DFT results

nickel ruthenium boride NiRu7B16 in #44 | r2SCAN | cell volume per atom 8.8 A^3/atom
ZrPt in Cmcm | r2SCAN | cell volume per atom 19.1 A^3/atom [observed: ZrPt (Pm-3m): volume = 18.13 Å³/atom (diffraction)]
Cs1 I1 Sn15 Te15 in #1 | r2SCAN | cell volume per atom 34.6 A^3/atom
Ca5Ni6Rh6Ga7 in R-3m | r2SCAN | cell volume per atom 16.2 A^3/atom